Measurements on GeS (Pnma) find a volume of 20.48 Å³/atom (diffraction).
Q: What does PET-OMat-S (machine-learned potential) give for rock-salt GeS (No. 225)?
A: The volume is 20.1 Å³/atom.